tetragonal MnMo in P4/nmm was studied in PBEsol+SOC (remark: not the ground state), where its net magnetic moment μ equals 0.63 μ_B/atom. Within HSE06 hybrid DFT, tetragonal neptunium in P4/nmm (+3% biaxial strain in the (001) plane, other dimensions held) is found to have a calculated band gap E$_{g}$ of 0.00 eV. Experimentally, unstrained Np (β, P4/nmm) has a band gap of 0 eV (metallic, no gap). trigonal Na$_{2}$SrSe$_{2}$ in P-3m1 (+1% biaxial strain in the (11-20) plane) was studied in r2SCAN meta-GGA, where its harmonic average of the effective mass of holes over crystal directions equals 0.763 m0, its energy relative to the unstrained structure equals 0.984 meV per atom and its mean in-plane stress σ$_{∥}$ (positive = tensile) equals 0.649 GPa. tetragonal Mn$_{3}$CoNi$_{4}$ in P4/mmm was studied in GGA-PBEsol, where its net magnetic moment μ equals 0.97 μ_B/atom. Within PET-OMAD-S+D3(BJ) (machine-learned potential), monoclinic AlGa$_{3}$S$_{4}$Br$_{4}$ in Cm is found to have a formation enthalpy of -1.00 eV atom⁻¹. Within GGA-PBEsol, Sr2Y2O5 in P4/mmm (remark: doubtful) is found to have a harmonic average of the effective mass of holes over crystal directions of 1.255 m0. Within HSE06 hybrid DFT, cubic barium hexafluorostannate in Fm-3m (+1.6% biaxial strain in the (111) plane) is found to have an a of 9.137 Å, a theoretical density of 3.226 g/cm³, an average nearest-neighbor distance of 2.054 Å, a shortest bond length from Sn to its first coordination sphere of 1.977 Å, a largest Sn–ligand distance in the first coordination shell of 1.977 Å and a lattice strain Δd/d$_{0}$ of the (111) planes of -2.668 %. Within HSE06 hybrid DFT, monoclinic ordered Zn$_{0.75}$Hg$_{0.25}$Se in Cm is found to have an a of 15.25 Å, a cell parameter along the b axis of 4.102 Å, a c lattice constant of 7.122 Å, a theoretical density of 5.998 g/cm³, an average nearest-neighbor distance of 2.494 Å and a cell angle beta (conventional cell) of 117.6 degrees. Within PET-OMat-S (machine-learned potential), tetragonal Ta$_{5}$AgIn$_{4}$ in P4/mmm is found to have a softest optical mode frequency at q = 0 (negative if unstable) of 33.54 cm-1. Mg3La4Ge in P4/mmm (+1% biaxial strain in the (110) plane) was studied in r2SCAN meta-GGA, where its volume per atom equals 30.6 Å³ per atom. trigonal Ti$_{3}$Co$_{2}$NiSi$_{3}$ in P3m1 was studied in r2SCAN meta-GGA, where its theoretical density equals 5.215 g/cm³, its average nearest-neighbor distance equals 2.359 Å, its a equals 3.832 Å, its c lattice constant equals 10.13 Å and its mean first-shell distance ⟨R⟩ for the Ti site equals 2.619 Å. Within GW (G0W0@HSE06), monoclinic PbTi$_{4}$O$_{9}$ in C2 (on the lattice of PbGe4O9) is found to have a calculated band gap E$_{g}$ of 5.18 eV. triclinic C$_{14}$H$_{12}$O$_{8}$S$_{4}$ in P-1 (+1.2% uniaxial strain along [100]) was studied in HSE06+D3(BJ), where its calculated band gap E$_{g}$ equals 1.64 eV. rhombohedral carbon dioxide in R-3m was studied in DFT-LDA, where its median energy of optical excitations equals 9.148 eV. Within evGW0@r2SCAN, cubic perovskite sodium tantalum oxide is found to have a calculated E$_{g}$^dir of 4.959 eV. In experiments on NaTaO3 (orthorhombic perovskite, Pnma), the band gap is 4.0 eV. orthorhombic chrome carbide (at 3 GPa) was studied in r2SCAN meta-GGA, where its volume per atom equals 8.6 Å³ per atom. Experimentally, Cr3C2 (Pnma) at ambient pressure has a volume of 8.98 Å³/atom (diffraction). WSi4C5 in R3m was studied in EV93, where its calculated band gap E$_{g}$ equals 0.00 eV. monoclinic Y$_{2}$TaNbO$_{8}$ in P2 was studied in r2SCAN meta-GGA, where its strong-absorption onset (α = 10 μm⁻¹) equals 4.762 eV, its R at 589 nm equals 14.41 %, its RI at 589 nm equals 2.224, its extinction coefficient κ (λ = 589 nm) equals 0.000, its RI at 193 nm equals 2.390 and its extinction coefficient κ (λ = 193 nm) equals 0.946. tetragonal FeIrNi$_{6}$ in P4/mmm was studied in WC, where its net magnetic moment μ equals 0.87 μ_B/atom. Within OFR2, cubic Li$_{2}$CaGe in Fm-3m is found to have a formation enthalpy of -0.45 eV atom⁻¹. Within WC, fct CoPt (-0.75% biaxial strain in the (001) plane) is found to have a calculated band gap E$_{g}$ of 0.00 eV. When unstrained CoPt (phase not stated) is measured, the band gap is 0 eV (metallic, no gap). tetragonal BaAg$_{2}$SbSi in I4mm (on the lattice of BaAg2GeSi) was studied in DFT-LDA, where its density of electronic states g(E) within roughly 0.2 eV on either side of the Fermi level equals 0.285 states/eV per atom. Within mBJ, Ca2BiNbO6 in C2/m is found to have a calculated E$_{g}$^dir of 2.669 eV. cubic U$_{3}$ReO$_{12}$ in Im-3m (+1.5% biaxial strain in the (110) plane) was studied in GGA-PBEsol, where its net magnetic moment μ equals 0.05 μ_B/atom. Within HSE06 hybrid DFT, Zr2Ti2Si3GeTe4 in Pm (remark: doubtful: it includes the strain energy of another functional's geometry) is found to have a formation enthalpy of -0.77 eV atom⁻¹. Within HSE06 hybrid DFT, orthorhombic Zr$_{3}$Rh$_{2}$PdAlIn$_{2}$ in Amm2 (-2% biaxial strain in the (001) plane) is found to have a density of electronic states g(E) within roughly 0.2 eV on either side of the Fermi level of 0.297 states/eV per atom and a mean in-plane stress σ$_{∥}$ (positive = tensile) of -4.114 GPa. triclinic CoMn$_{2}$NbO$_{6}$ in P1 was studied in r2SCAN meta-GGA, where its transverse elastic wave velocity in the polycrystal equals 3.155 km s⁻¹ and its Θ$_{D}$ (elastic) equals 475.6 K. Pb4Cd2Se3Te3 in Cm (at 3 GPa) was studied in HSE06 hybrid DFT, where its largest Cd–ligand distance in the first coordination shell equals 3.084 Å and its change in cell volume equals -5.296 %. C2Cl3N in P21/c (at 1.5 GPa) was studied in HSE06+D3(BJ), where its calculated band gap E$_{g}$ equals 5.76 eV. Within r2SCAN meta-GGA, hexagonal VPtAl in P6$_{3}$/mmc is found to have a density of electronic states g(E) within roughly 0.2 eV on either side of the Fermi level of 0.954 states/eV per atom, a degree of spin polarisation around E$_{F}$ of 60.85 % and a highest spin moment of any atom of 1.979 Bohr magnetons. Within HSE06 hybrid DFT, Tl2LiMnH6 in P-3m1 (remark: doubtful) is found to have a calculated band gap E$_{g}$ of 1.15 eV. Within optB88-vdW, cubic MoNi$_{3}$ in Pm-3n is found to have a volume per atom of 12.1 Å³ per atom. Measurements on MoNi3 (Pmmn) find a volume of 11.90 Å³/atom (diffraction).